Calculated properties

As measured, AuCu (P4/mmm) has a volume of 14.39 Å³/atom (diffraction). At the PBEsol level, AuCu [Pmma] shows a volume of 14.2 Å³ per atom.
At the TM level, Al3CoTa2 [R-3m] shows a volume of 14.4 Å³ per atom.
According to rVV10, Br2IIn [C2/m] has a bulk modulus of 15 GPa.
According to HSE12s, CaY3 [P-6m2] has a density of states within about 0.2 eV of the Fermi level of 1.351 states/eV per atom and a mean Fermi velocity of 1.450 10⁵ m/s.
According to PET-MAD-S 1.6+D3(BJ) (machine-learned potential), PoSe4Te [P2/m] has a volume of 28.5 Å³ per atom.
According to r²SCAN, AlAsBSb [Pmm2] ((001) plane strained biaxially by +0.5%) has a lattice constant a of 3.829 Å, a lattice constant b of 3.878 Å, a lattice constant c of 5.649 Å, a density of 4.641 g/cm³, a mean distance to the nearest neighbour of 2.305 Å and a shortest distance from As to its first shell of neighbours of 2.232 Å.
At the LDA level, ordered MoS0.5SeTe0.5 [Pm] ((001) plane strained biaxially by -1%) shows a calculated band gap of 0.69 eV.
At the SevenNet-0 (machine-learned potential) level, Fe6GeZn [P4/mmm] shows a lowest optical phonon at the zone centre (negative if imaginary) of 70.99 cm⁻¹.
At the MS0 level, GeNbRh [F-43m] (uniaxially strained by +1.5% along [110]) shows a volume of 17.4 Å³ per atom.
According to HSE06+BSE, tantalum pentoxide [Pmmn] ((100) plane strained biaxially by +0.8%) (remark: doubtful: the reference from which the result counts may be unsound) has a binding energy of the lowest direct exciton of 0.776 eV.
According to r²SCAN, As3CuZr2 [P-4m2] has a volume of 18.5 Å³ per atom.
At the r²SCAN+rVV10 level, AlCuRu [I4mm] shows a volume of 12.8 Å³ per atom.
At the HSE06+BSE level, InVO4 [Cmcm] shows a binding energy of the lowest direct exciton of 1.092 eV, an energy of the lowest bright exciton of 3.746 eV and a refractive index at 589 nm with excitons of 2.091.
According to DSH, LuNaO2 [P63/mmc] (under an applied pressure of 4 GPa) has a calculated band gap of 7.29 eV.
According to PBEsol, S3TeVW [P3m1] (remark: doubtful: it includes the strain energy of another functional's geometry) has an energy of formation of -0.71 eV per atom.
At the optPBE-vdW level, mercury telluride [P42/mnm] ((001) plane strained biaxially by +0.5%) shows a lowest optical phonon at the zone centre (negative if imaginary) of -26.35 cm⁻¹.
According to r²SCAN, Au2ZnSiS4 [I-42m] has a lowest optical phonon at the zone centre (negative if imaginary) of -58.54 cm⁻¹.
According to HSE06, LaY2Ga [P4/mmm] has a calculated band gap of 0.00 eV.
According to r²SCAN, MgPb3S4 [C2/m] has a calculated smallest direct gap of 1.584 eV.
According to HSE06, OTiY [P4/nmm] has a volume of 15.3 Å³ per atom.
According to PBEsol, Rh2O3(II)-type gallium oxide (+2% [001] uniaxial strain, lateral dimensions fixed) has an energy relative to the unstrained cell of 4.071 meV/atom and a uniaxial stress, positive in tension of 6.668 GPa.
At the r²SCAN level, Ba4Ge3O10 [I4/mmm] shows a mean electron mass of 0.30 electron masses.
According to optB88-vdW, PtSe8Ta2W [P3m1] has a volume of 22.5 Å³ per atom.
According to r²SCAN-L, Mo2SiP [P4mm] has an energy of formation of -0.33 eV per atom.
At the r²SCAN+D3(BJ)-ATM level, FrO4Rb2Ta [I-42m] (+2% biaxial strain parallel to (001), zero out-of-plane strain) shows an energy relative to the unstrained cell of 4.470 meV/atom and a mean in-plane stress, positive in tension of 1.438 GPa.
According to BEEF-vdW, Cl6CsFrTi [F-43m] has a bulk modulus of 10 GPa.
At the r²SCAN level, γ-CdH2O2 ((001) plane strained biaxially by +2%) shows a static permittivity of 7.4.
At the LDA level, SiSeS [P21] shows a volume of 23.3 Å³ per atom.
At the PBEsol level, Al2Ca3GaO14Si2Ta [C2] shows a mean electronic relative permittivity of 3.404 and a long-wavelength refractive index (mean over directions) of 1.845.
At the PBEsol level, Ga5Ti3 [Pmmm] shows a lowest optical phonon at the zone centre (negative if imaginary) of 107.7 cm⁻¹.
At the TASK level, ordered Sn0.25Si0.75 [P3m1] shows a calculated smallest direct gap of 0.805 eV.
According to r²SCAN, CaIn4La [Imm2] (uniaxially strained by -1% along [100]) (remark: without LO-TO splitting) has a top optical phonon of 159 cm⁻¹.